Computed values

formula	symmetry	experiment	method	volume [Å³/atom]
CsTmZnTe$_{3}$ (cesium thulium zinc telluride)	Cmcm, orthorhombic	volume = 34.86 Å³/atom (153 K, diffraction)	r2SCAN0	36